We ran SevenNet-0 (machine-learned potential) on cubic magnesium manganese selenide MgMn2Se4 (No. 227) and found that its enthalpy of formation is -0.62 eV/atom.
When In6P5As (Cm) is calculated with GFN1-xTB (tight binding), the modulus of rigidity (Hill average) is 19.26 GPa and the aggregate Young's modulus Y (VRH) is 51.39 GPa.
We ran DFT-PBE on t-hafnium dioxide ((001) biaxial strain, ε = +1%) and found that its average volume per atom is 11.5 Å³ per atom. When unstrained HfO2 (P21/c) is measured, the volume is 11.53 Å³/atom (diffraction).
When orthorhombic Pb4CGe3 (No. 38) is calculated with PET-OMat-S (machine-learned potential), the average volume per atom is 29.7 Å³ per atom.
When HfWN2 (P-6) (+1.6% biaxial strain in the (0001) plane) is calculated with DFT-PBE, the density of electronic states g(E) within roughly 0.4 eV on either side of the Fermi level is 0.168 states/eV per atom, the E_strain is 10.81 meV/atom and the avg. in-plane stress (+ = tension) is 9.199 GPa.
When triclinic Cr3Tl2Se6O18 (No. 1) is calculated with PBE+U, the enthalpy of formation is -1.44 eV/atom.
When GeSi2O6 (C222) is calculated with DFT-PBEsol (remark: doubtful), the directional harmonic mean hole mass ⟨1/m_h*⟩⁻¹ is 3.015 m₀.
When a sheet of AuCl (+1% biaxial strain in its plane) is calculated with DFT-PBE, the directional harmonic mean hole mass ⟨1/m_h*⟩⁻¹ is 0.557 m₀.
When monoclinic Pb2CGe (No. 8) is calculated with PET-OMat-S (machine-learned potential), the average volume per atom is 24.5 Å³ per atom.
When trigonal hafnium tin oxide Hf2SnO6 (No. 164) is calculated with DFT-PBEsol, the enthalpy of formation is -2.83 eV/atom.
We ran DFT-PBEsol on monoclinic bismuth gallium oxide BiGaO3 (No. 12) and found that its average distance from the Bi site to its 6 nearest neighbors is 2.371 Å.
When trigonal gallium aluminum nitride GaAlN2 (No. 156) (+2% biaxial strain parallel to (0001), zero out-of-plane strain) is calculated with HSE06@PBE, the calculated bandgap energy is 3.81 eV.
We ran DFT-PBEsol on orthorhombic lithium lead titanium selenide Li2PbTiSe4 (No. 25) and found that its density of electronic states g(E) within roughly 0.2 eV on either side of the Fermi level is 0.240 states/eV per atom.
We ran DFT (LDA) on rhombohedral scandium indium gallium oxide ScIn2GaO6 (No. 146) ((0001) biaxial strain, ε = +2%) and found that its directional harmonic mean hole mass ⟨1/m_h*⟩⁻¹ is 1.686 m₀, its E_strain is 10.40 meV/atom and its avg. in-plane stress (+ = tension) is 7.119 GPa.
When rhombohedral hafnium zirconium oxide HfZr4O10 (No. 166) (at 20 GPa) is calculated with r2SCAN+D3(BJ)-ATM, the calculated bandgap energy is 4.10 eV.
We ran DFT-HSE06 on rock-salt NaBr (Fm-3m) (+1.5% biaxial strain in the (111) plane) and found that its calculated smallest valence-to-conduction band gap at the same k-point is 5.070 eV. In the lab, unstrained NaBr (NaCl structure, Fm-3m) shows a band gap of 7.5 eV.
When Pb4SnSeTe4 (P4mm) is calculated with DFT (LDA), the calculated bandgap energy is 0.00 eV.
When cubic vanadium mononitride (cell parameters taken from VC) is calculated with DFT-r2SCAN (remark: without LO-TO splitting), the highest Γ-point phonon frequency is 340 1/cm.
We ran PBE+D3(BJ) on trigonal SnSeTe (No. 156) and found that its density of electronic states g(E) within roughly 0.2 eV on either side of the Fermi level is 0.450 states/eV per atom and its average v_F is 5.810 10⁵ m/s.
We ran DFT (LDA) on monoclinic hafnium niobium vanadium oxide HfNbV2O8 (No. 10) and found that its lattice parameter a is 4.611 Å, its b is 3.011 Å, its lattice constant c is 9.234 Å, its density is 6.494 g cm⁻³, its ⟨d_NN⟩ is 1.943 Å and its angle between the a and c axes of the conventional cell is 90.29 degrees.
When orthorhombic nickel monosilicide (No. 59) is calculated with DFT-r2SCAN, the average volume per atom is 11.3 Å³ per atom. Experiment gives NiSi (Pnma) a volume of 12.15 Å³/atom (diffraction).
We ran PW91 on ZrTi3O8 (Cmmm) and found that its calculated bandgap energy is 1.88 eV.
When monoclinic PdAu4Cu3Sn4 intermetallic (No. 12) is calculated with DFT (LDA), the density of electronic states g(E) within roughly 0.4 eV on either side of the Fermi level is 0.314 states/eV per atom.
We ran PET-OMat-S (machine-learned potential) on ThRu2Sn2 (I4/mmm) and found that its B_0 is 127 GPa.
When wurtzite SiGe is calculated with GFN1-xTB (tight binding), the average volume per atom is 23.2 Å³ per atom.
We ran HSEsol on tetragonal barium titanium tin oxide Ba2TiSnO6 (No. 123) ((110) biaxial strain, ε = -3%) and found that its calculated smallest valence-to-conduction band gap at the same k-point is 3.301 eV.
We ran DFT (LDA) on Rb2KTaO8 (I-42m) (remark: doubtful: it includes the strain energy of another functional's geometry) and found that its enthalpy of formation is -1.71 eV/atom.
When orthorhombic Hf2RuNi intermetallic (No. 71) is calculated with PET-OMat-S (machine-learned potential), the modulus of rigidity (Hill average) is 53.17 GPa, the aggregate Young's modulus Y (VRH) is 144.3 GPa, the highest Γ-point phonon frequency of the simulation cell is 192.6 1/cm, the ΔE relative to the P4/mmm configuration is 8.030 meV/atom, the VRH Poisson's ratio is 0.357 and the polycrystalline longitudinal sound velocity is 4.298 km/s.
When B2 MnPd (Pm-3m) is calculated with DFT-PBEsol (remark: not the ground state), the magnetization M is 2.19 μB/atom.
When orthorhombic cadmium mercury zinc selenide CdHgZnSe3 (No. 44) (uniaxially strained by -2.25% along [100]) is calculated with DFT-PBEsol, the E_strain is 2.270 meV/atom and the uniaxial stress σ (positive in tension) is -1.183 GPa.
We ran DFT-PBE on rhombohedral cadmium gallate (No. 160) (remark: doubtful: it includes the strain energy of another functional's geometry) and found that its enthalpy of formation is -1.53 eV/atom. When CdGa2O4 (Fd-3m) is measured, the formation enthalpy is -324.1 kcal/mol (298 K).
When orthorhombic Ga3PAsSb (No. 44) is calculated with DFT-PBEsol (remark: doubtful: the gap is so narrow that the bands may be inverted), the conduction-band effective mass is 0.03 m₀.